We ran r²SCAN on Cu2HgSiSe2S2 [Fmm2] and found that its volume per atom is 20.8 Å³ per atom.
When MgZnPb2As4 (magnesium zinc lead arsenide) [I-4] is calculated with HSE06, the volume per atom is 27.9 Å³ per atom.
We ran LAK on rhombohedral perovskite KNbO3 (ε_biax = +2% in the (0001) plane) and found that its ΔE vs. the undeformed cell is 8.001 meV/atom and its mean in-plane stress σ∥ (positive = tensile) is 4.923 GPa.
We ran HISS on the Ta-Nb-Bi compound TaNbBi2 [Pmm2] (ε_biax = -1% in the (010) plane) and found that its ΔE vs. the undeformed cell is 2.272 meV/atom and its mean in-plane stress σ∥ (positive = tensile) is -1.389 GPa.
We ran HSE06 on La3Zn2Al [P4/mmm] and found that its theoretical energy band gap is 0.00 eV.
When La6As3P [Cm] is calculated with rev-vdW-DF2, the N(E) within ~0.2 eV of EF is 0.797 states/eV per atom.
When Al4NP2As [Cm] (with the lattice vectors of Ga4NP2As) is calculated with PBEsol (remark: without LO-TO splitting), the highest-frequency Γ mode without LO–TO splitting is 621 1/cm.
We ran HSE06 on AgCuZnSiSe4 [I-4] and found that its volume per atom is 23.0 Å³ per atom.
When W [P6/mmm] is calculated with GAM, the min. optical phonon freq. at Γ (imag. as negative) is -237.7 1/cm.
When Na2PbHgCl6 [R3] is calculated with r²SCAN, the density ρ is 4.105 g/cm3, the nearest-neighbor distance averaged over all atoms is 2.715 Å, the lattice parameter a is 7.023 Å, the lattice parameter c is 18.93 Å and the avg. distance from Na to its 6 NNs is 2.813 Å.
We ran PBEsol on RhCo4 [R-3m] and found that its net spin moment is 1.44 μB per atom.
We ran PBEsol+D3(BJ) on MgInZn2 [Cmmm] and found that its N(E) within ~0.2 eV of EF is 0.333 states/eV per atom and its avg. Fermi velocity vF is 12.13 10⁵ m/s.
When Bi3O4Br [P4/mmm] is calculated with MACE-MPA-0 (machine-learned potential), the B0 is 72 GPa.
When TaAlCu4 [F-43m] is calculated with r²SCAN, the lattice parameter a is 6.795 Å, the density ρ is 9.785 g/cm3 and the nearest-neighbor distance averaged over all atoms is 2.538 Å.
We ran r²SCAN on Cd6S3Se2Te [P3m1] and found that its min. optical phonon freq. at Γ (imag. as negative) is 20.42 1/cm.
Experimentally, CaLu2O4 (Pnma) has a volume of 13.29 Å³/atom (diffraction). When CaLu2O4 (calcium lutetium oxide) [Cmcm] is calculated with PET-OMAD-S (machine-learned potential), the volume per atom is 13.1 Å³ per atom.